Calculations on a 2D sheet of MoSeTe (-3% uniaxial strain along the shortest lattice vector) with Stillinger-Weber (force field) (remark: without LO-TO splitting) yield a highest zone-center phonon of 378 cm⁻¹.

Calculations on orthorhombic Ge3N2O3 in Cmc21 with MACE-MPA-0 (machine-learned potential) (remark: without LO-TO splitting) yield a highest zone-center phonon of 857 cm⁻¹.

With PET-MAD-S 1.6 (machine-learned potential), we obtain for orthorhombic ordered In0.75Ga0.25Se in Cmmm (with the lattice vectors of In3GaTe4) (remark: without LO-TO splitting) a highest zone-center phonon of 130 cm⁻¹.

With GFN1-xTB (tight binding), we obtain for monoclinic GaAl2P2As in Cm (remark: without LO-TO splitting) a highest zone-center phonon of 400 cm⁻¹.

Calculations on ZrTa2C2Si in P-3m1 with MACE-MPA-0 (machine-learned potential) (remark: without LO-TO splitting) yield a highest zone-center phonon of 498 cm⁻¹.

Calculations on zinc-blende Sn0.5Ge0.5 (at 3 gigapascals) with GFN1-xTB (tight binding) (remark: without LO-TO splitting) yield a highest zone-center phonon of 245 cm⁻¹.

With SevenNet-0 (machine-learned potential), we obtain for tetragonal NbZrBa2O6 in P4/mmm (remark: without LO-TO splitting) a highest zone-center phonon of 583 cm⁻¹.

With GGA-PBE, we obtain for a 2D sheet of germanium monosulfide (isotropic in-plane strain of -0.5%) (remark: without LO-TO splitting) a highest zone-center phonon of 333 cm⁻¹.

With rVV10, we obtain for trigonal Ga2Ge2Te5 in P-3m1 (remark: without LO-TO splitting) a highest zone-center phonon of 163 cm⁻¹.

Calculations on hcp Y in P63/mmc with GGA-PBE (remark: without LO-TO splitting) yield a highest zone-center phonon of 150 cm⁻¹.

With MACE-MPA-0 (machine-learned potential), we obtain for orthorhombic Pd5Re3 in Pmm2 (remark: without LO-TO splitting) a highest zone-center phonon of 198 cm⁻¹.

Calculations on hexagonal boron nitride in P-6m2 (+3% isotropic strain within the (0001) plane) with vdW-DF (remark: without LO-TO splitting) yield a highest zone-center phonon of 1198 cm⁻¹. Experiment gives unstrained BN (hexagonal layered (h-BN), P63/mmc) a highest zone-centre phonon of 1365 cm⁻¹ (powder, Raman spectroscopy).

With PET-MAD-S 1.6 (machine-learned potential), we obtain for rhombohedral SnMgPAs in R3m (remark: without LO-TO splitting) a highest zone-center phonon of 331 cm⁻¹.

Calculations on tetragonal VMnBa2Sb4 in I-4m2 with MACE-MPA-0 (machine-learned potential) (remark: not the ground state; without LO-TO splitting) yield a highest zone-center phonon of 190 cm⁻¹.

Calculations on orthorhombic SnSi5 in Imm2 (at 1 gigapascals) with GGA-PBEsol (remark: without LO-TO splitting) yield a highest zone-center phonon of 504 cm⁻¹.

Calculations on rhombohedral ordered Hg0.6Zn0.4Se0.4Te0.6 in R3m with Stillinger-Weber (force field) (remark: without LO-TO splitting) yield a highest zone-center phonon of 296 cm⁻¹.